1. NiAl2 [P21/m]: DFT-PBE volume 13.7 Å³ per atom
2. β-cristobalite-type GeO2 [I-42d]: DFT-PBE volume 16.2 Å³ per atom; vs experiment: GeO2 (P42/mnm): volume 9.23 Å³/atom (diffraction)
3. CuPt-ordered AsGa2P: SCAN volume 21.6 Å³ per atom
4. FePtNi2 [Pmmm], +1.6% biaxial strain in the (001) plane: DFT-PBEsol volume 12.1 Å³ per atom
5. monoclinic cobalt monogermanide: PET-MAD-S 1.6 (machine-learned potential) volume 12.9 Å³ per atom
6. CrFe2Ga4Ge4W [I-42m]: DFT (LDA) volume 14.7 Å³ per atom
7. AuITe2 [Pmma], -3% biaxial strain in the (001) plane: SevenNet-l3i5 (machine-learned potential) volume 32.0 Å³ per atom; vs experiment: unstrained AuITe2 (Pmma): volume 30.24 Å³/atom (diffraction)
8. AlInP2 [P3m1]: MACE-MPA-0+D3(BJ) (machine-learned potential) volume 22.9 Å³ per atom